{"formula": "IrCoAs6", "sg": "C2/m, monoclinic", "case": "temperature: 300, grain: 50", "xc": "Boltzmann equation in PET-MAD, on a structure that the potential relaxed and DFT didn't", "coherence (tunnelling) conductivity normalised to total κL at 300 K (BTE, MLIP force constants) [%]": 0.51, "4ph share of the total scattering rate of heat-carrying phonons at 300 K (phonon BTE with an ML potential) [%]": 2.5, "phonon mean free path at 50% cumulative lattice thermal conductivity at 300 K (BTE, machine-learning potential) [nm]": 160.0, "κ_lat (a axis, 300 K, MLIP-BTE) [W/m-K]": 16.37, "b-axis lattice thermal conductivity at 300 K (machine-learned interatomic potential, phonon BTE) [W/m-K]": 16.41, "κL along c at 300 K (MLIP-BTE) [W/m-K]": 16.23}
{"formula": "Co3Cu2Al9", "sg": "P63/mmc", "xc": "r2SCAN", "calculated E_gap [eV]": 0.0}
{"formula": "AlHg2AgTe4", "sg": "I-42m, tetragonal", "case": "temperature: 600, bands: hse06, carriers: electrons, doping: 19", "xc": "strained cells' stresses (r²SCAN+rVV10)", "longitudinal (P-wave) modulus fed into AMSET [GPa]": 66}
{"formula": "GaLiSiSe4", "sg": "I-4, tetragonal", "case": "(100) surface", "xc": "r²SCAN+rVV10", "surface energy γ [J m-2]": 0.6}
{"formula": "Ca2BaSbN", "sg": "P6_3/mmc, hexagonal", "case": "(10-11) surface", "xc": "r2SCAN", "remark": "may be polar", "surface energy γ [J m-2]": 0.8}
{"formula": "Y2Sr2N3", "sg": "R-3m, rhombohedral", "xc": "r2SCAN", "density [g cm⁻³]": 4.69, "E_hull (compound itself excluded from the hull) [meV atom⁻¹]": 58, "E_coh per atom [eV atom⁻¹]": 5.10, "N(EF) [per eV per atom]": 0.10}
{"formula": "B1 gallium nitride", "xc": "HSE06", "highest zone-centre vibrational wavenumber from HSE06, excluding the LO shift [cm-1]": 257, "integrated molar absorption coefficient of the strongest IR line at the HSE06 level [km/mol per formula unit]": 3180, "ΣI_IR/V (all modes, HSE06) [km/mol per Å³]": 170.61, "HSE06-calculated ratio of the strongest infrared line's strength to the summed strength of all lines [%]": 100, "strongest IR-active phonon frequency from the HSE06 hybrid functional [cm-1]": 257, "experimental value": "GaN (F-43m): highest zone-centre phonon = 552 cm⁻¹"}
{"formula": "Al2FeMn", "sg": "Pmmm, orthorhombic", "xc": "r²SCAN, from the optical spectrum", "intraband plasma energy ħω_p [eV]": 3.31}
{"formula": "Ag3Ac3As4", "sg": "I-43d, cubic", "xc": "r2SCAN", "formation energy per atom [eV atom⁻¹]": -0.9}
{"formula": "MgO", "sg": "Fm-3m", "xc": "DD-r²SCANH", "DD-r2SCANH minimum direct gap minus fundamental gap [eV]": 0.00}
{"formula": "Sn4AlGaRb2", "sg": "Cc, monoclinic", "case": "temperature: 300", "xc": "r2SCAN", "κL,c(300 K) from DFT (r2SCAN) + phonon BTE [W/m-K]": 0.41}
{"formula": "GaLi2GeO3N", "sg": "Ama2, orthorhombic", "xc": "HSE06", "calculated E_gap [eV]": 4.5}